First-principles data

## chalcopyrite In0.5Ga0.5P
PBEsol results
atomic volume: 22.6 Å3/atom

## orthorhombic Si4TiV in Amm2, -3% uniaxial strain along [001]
PBEsol results
density of states within about 0.2 eV of the Fermi energy: 0.522 states/eV per atom

## Ba2LaTaO6 in Pmm2, at 4 GPa
PBEsol results
atomic volume: 16.6 Å3/atom

## gray selenium (Se)
r²SCAN+rVV10 results
atomic volume: 26.8 Å3/atom
experiment: volume = 26.10 Å³/atom (diffraction)

## cadmium telluride
r2SCAN results
atomic volume: 35.3 Å3/atom
experiment: volume = 34.01 Å³/atom (diffraction)

## trigonal ordered Mg0.5Cd0.5S in P3m1, +1.5% uniaxial strain along [11-20]
PBE results
length of lattice vector a: 4.112 Å
cell parameter along the c axis: 6.638 Å
density ρ: 3.394 g/cm3
average distance from each atom to its closest neighbor: 2.494 Å
minimum distance from S to its nearest neighbors: 2.472 Å
maximum first-shell bond length around sulfur: 2.563 Å

## rhombohedral PdSb2Sn in R3m
LDA results
ΔE_f: -0.01 eV per atom

## cubic Al8Pd7V6Zn8 in Fm-3m
PBE results
ΔE_f: -0.31 eV per atom

## Hf3TiN2 in Amm2, -1.2% uniaxial strain along [001]
PBEsol results
length of lattice vector a: 3.182 Å
lattice parameter b: 7.517 Å
cell parameter along the c axis: 7.134 Å
density ρ: 11.90 g/cm3
average distance from each atom to its closest neighbor: 2.137 Å
minimum distance from N to its nearest neighbors: 2.072 Å

## monoclinic CdMgO3Zn in Cm
SCAN results
electron effective mass m*: 0.22 mₑ

## Ru2GeSi in P21, -0.8% uniaxial strain along [010]
HSE06@PBE results
remark: doubtful: the k-points may have missed a band edge, or a crossing of bands
computed E_gap: 0.27 eV
experiment: unstrained RuSi0.5Ge0.5 (alloy, P213): band gap = 0.2 eV (electrical transport)

## ordered InTe0.5Se0.5, 2D sheet, -1% biaxial strain in its plane
PBE results
computed E_g (direct): 1.119 eV